Calculated properties

Crystal  Space group  System  Theory  Remark  Average volume per atom [Å³/atom]  experiment
gallium aluminum phosphide GaAlP2  R3m  -4.5% biaxial strain in the (0001) plane  GGA-PBEsol  -  19.5  -
GePb3C4  R3m  at 15 GPa  GGA-PBE  -  14.9  -
W3NbSe6Te2  P3m1  -  PBE+D3(BJ)  -  21.2  -
bismuth ruthenium iron oxide Bi2RuFeO6  R3  +1.6% uniaxial strain along [0001]  GGA-PBEsol  doubtful  12.2  -
PtTe  R-3m  -  rev-vdW-DF2  -  23.2  volume 22.65 Å³/atom (diffraction)
tricalcium tungstate  R-3  +2% biaxial strain in the (0001) plane  CHGNet 0.3.0 (machine-learned potential)  -  14.7  unstrained Ca3WO6 (P21/c): volume 12.91 Å³/atom (diffraction)
magnesium zinc oxide MgZnO2  P-6m2  -  GGA-PBE  -  11.6  -
HfZrS2Se2  P1  P1 order with 50% unlike pairs  GGA-PBEsol  -  29.9  -
calcium vanadium oxide Ca2V2O5  Pbam  -2.4% uniaxial strain along [100]  GGA-PBE  not the ground state  11.8  -
gallium aluminum phosphide Ga3AlP4  R3m  at 6 GPa  GGA-PBE  -  19.5  -
Ba2TiSnO6  P4/mmm  +3% uniaxial strain along [110]  PET-OMat-S (machine-learned potential)  -  14.2  -
platinum palladium silicide Pt3PdSi4  Pm  -2% biaxial strain in the (010) plane  GGA-PBEsol  -  14.6  -
Sn2CO  R-3m  -  GGA-PBE  -  15.5  -
Y6WO12  R-3  -  MACE-MPA-0 (machine-learned potential)  -  14.0  volume 13.48 Å³/atom (diffraction)
Ga2AlSb3  I-4m2  -  GGA-PBE  -  30.1  -
hafnium molybdenum nitride HfMoN2  P-6  -  PET-OMat-S (machine-learned potential)  -  11.6  -
hafnium titanium aluminum nitride Hf2Ti2AlN3  P-3m1  -  GGA-PBEsol  -  12.3  -
indium aluminum phosphide In3AlP4  P-43m  +1.2% biaxial strain in the (001) plane  SevenNet-0 (machine-learned potential)  -  25.2  -
ReMoSSe3  P3m1  -  rVV10  -  20.4  -
sodium silver scandium fluoride Na2AgScF6  Fm-3m  -  PET-MAD-S 1.6 (machine-learned potential)  -  16.1  -
barium calcium tungsten oxide BaCaW2O8  I-4  at 15 GPa  GGA-PBE  -  13.1  -
bismuth iron aluminum oxide Bi2FeAlO6  R-3  -  SevenNet-l3i5 (machine-learned potential)  -  11.9  -
SnSi2Ge3  P3m1  at 2 GPa  PET-MAD-S 1.6 (machine-learned potential)  -  23.1  -
Co2Ni3Cu2  Cm  -  GGA-PBEsol  -  10.6  -